Computed values

DFT-r2SCAN run on Ba2LaTaO6 (R-3), substitutional Mg impurity at the Ta site (Mg_{Ta}), substitution level 1/4 finished: lattice constant a = 6.157 Å, lattice constant c = 14.76 Å, average distance from the impurity site to the 6 nearest atoms = 2.098 Å, change in average atomic volume = -0.287 %
DFT-r2SCAN run on Ba5Hf4S13 (I4/mmm), Pb substituting for Ba (site 2 of 3), 1 in 10 finished: lattice constant a = 4.988 Å, lattice constant c = 45.62 Å, change in average atomic volume = 0.083 %
DFT-r2SCAN run on HfPtSi (Pnma), substitutional Mn impurity at the Si site (Mn_{Si}), substitution level 1/8 finished: lattice constant a = 6.573 Å, lattice parameter b = 3.901 Å, lattice constant c = 7.558 Å, average distance from the impurity site to the 9 nearest atoms = 2.682 Å, change in average atomic volume = 0.935 %
DFT-r2SCAN run on ScZn3InO6 (R3m) finished: lattice constant a = 3.357 Å, lattice constant c = 41.91 Å
DFT-HSE06 run on La2TiN2S2 (I4/mmm) finished: lattice constant a = 4.067 Å, lattice constant c = 14.70 Å, calculated density = 5.708 g/cc, avg. NN distance rNN = 2.361 Å, mean nearest-neighbor distance dNN(S) = 2.545 Å
r2SCAN+D3(BJ) run on NbW3Se7Te (P3m1) finished: lattice constant a = 3.365 Å, lattice constant c = 26.18 Å
DFT-r2SCAN run on Fe3Al (Fm-3m), substitutional Pt impurity at the Fe site (Pt_{Fe}) (next to 4 Al and 4 Fe), 8.33% Pt substitution finished: lattice constant a = 5.826 Å, average distance from the impurity site to the 8 nearest atoms = 2.578 Å, change in average atomic volume = 2.275 %
DFT-r2SCAN run on InGa4BP6 (P3m1), substitutional Sn impurity at the P site (Sn_{P}) (site 5 of 6), substitution level 1/24 finished: lattice constant a = 3.822 Å, lattice constant c = 19.00 Å, average distance from the impurity site to the 4 nearest atoms = 2.536 Å, change in average atomic volume = 1.599 %
DFT-r2SCAN run on Ca2Cu2Si (C2/c) finished: lattice constant a = 9.235 Å, lattice parameter b = 5.512 Å, lattice constant c = 7.840 Å, calculated density = 4.006 g/cc, avg. NN distance rNN = 2.655 Å, β (conventional cell) = 102.1 deg
DFT-r2SCAN run on D022 TaAl3, substitutional Ti impurity at the Al site (Ti_{Al}) (site 1 of 2), 3.7% Ti substitution finished: lattice constant a = 3.855 Å, lattice constant c = 8.472 Å, average distance from the impurity site to the 12 nearest atoms = 2.827 Å, change in average atomic volume = 0.619 %
DFT-r2SCAN run on TiMo3N4 (P6_3/mmc), substitutional C impurity at the N site (C_{N}) (next to 6 Mo), 4.17% C substitution finished: lattice constant a = 5.711 Å, lattice constant c = 5.608 Å, average distance from the impurity site to the 6 nearest atoms = 2.150 Å, change in average atomic volume = 0.240 %
DFT-r2SCAN run on CuCNS (P6_3mc) finished: lattice constant a = 3.789 Å, lattice constant c = 10.91 Å [lab value: a = 3.85, c = 10.938 Å]
DFT-r2SCAN run on InGa4AlSb6 (Pm) finished: lattice constant a = 7.607 Å, lattice parameter b = 4.394 Å, lattice constant c = 10.75 Å
r2SCAN+rVV10 run on TiSn3S8 (C2/m), substitutional Bi impurity at the Sn site (Bi_{Sn}) (site 1 of 2), substitution level 1/6 finished: lattice constant a = 24.42 Å, lattice parameter b = 3.625 Å, lattice constant c = 6.340 Å, average distance from the impurity site to the 6 nearest atoms = 2.668 Å, change in average atomic volume = 1.380 %
DFT-PBEsol run on Fe6CoPt2Ni (P4mm) finished: lattice constant a = 2.712 Å, lattice constant c = 16.35 Å
DFT-r2SCAN run on La3SeO3 (R-3), substitutional N impurity at the O site (N_{O}), 4.17% N substitution finished: lattice constant a = 7.054 Å, lattice constant c = 21.52 Å, average distance from the impurity site to the 4 nearest atoms = 2.387 Å, change in average atomic volume = 0.574 %